Calculated properties

When monoclinic Ta$_{2}$NbC$_{3}$(100) (space group C2/m) (6.7 Å film) is calculated with PW91, the electronic density of states near the Fermi level (within about 0.2 eV) is 0.304 states/eV per atom. When rhombohedral Zn$_{3}$CdTe$_{3}$Se (space group R3m) is calculated with HSE06@PBE, the computed bandgap is 1.65 eV. When monoclinic Co$_{3}$Al$_{4}$ (space group C2/m) is calculated with PBEsol, the electronic density of states near the Fermi level (within about 0.2 eV) is 0.889 states/eV per atom. When the (001) surface of TaNb4N5 (space group I4/m) (6.5 Å film) is calculated with PBEsol (remark: doubtful), the electronic density of states near the Fermi level (within about 0.2 eV) is 0.663 states/eV per atom. When a Sb$_{Te}$ center (site 2 of 2) in trigonal K$_{9}$Te$_{3}$H$_{2}$F (space group P$\bar{3}$m1) (1 in 6) is calculated with PBEsol (remark: doubtful), the maximum local spin moment is 0.534 Bohr magnetons. When a Va$_{Ta}^{×}$ center in rhombohedral Li$_{2}$TaNbO$_{6}$ (space group R3) (40-atom cell) is calculated with PBE (remark: doubtful), the net magnetic moment of the simulation cell (spin only) is 4.999 Bohr magnetons. We ran PBE+D3(BJ) on 1T-hafnium disulfide and found that its a-axis length is 3.598 Å and its lattice constant c is 5.757 Å. Experiment gives HfS2 (P-3m1) a = 3.63, c = 5.86 Å (1T layered). When orthorhombic ordered Zr$_{0.5}$Ti$_{0.5}$Si(010) (space group Pmc2$_{1}$) (5.2 Å film) is calculated with PBEsol, the workfunction is 3.98 eV. When tetragonal CeFeSi(100) (space group P4/nmm) (4.0 Å film) is calculated with PBE, the net spin moment is 0.03 μ_B/atom. We ran PBEsol on rhombohedral WTeO$_{6}$(10$\bar{1}$0) (space group R$\bar{3}$) (4.4 Å film) and found that its E$_{vac}$ − E$_{VBM}$ is 8.73 eV. When orthorhombic Co$_{3}$Fe$_{2}$Ni (space group Pmm2) is calculated with PBEsol, the net spin moment is 1.74 μ_B/atom. When the (11-20) surface of Cd2ZnS2Se (space group P3m1) (6.2 Å film) is calculated with HSE06@PBE, the E$_{vac}$ − E$_{VBM}$ is 6.53 eV.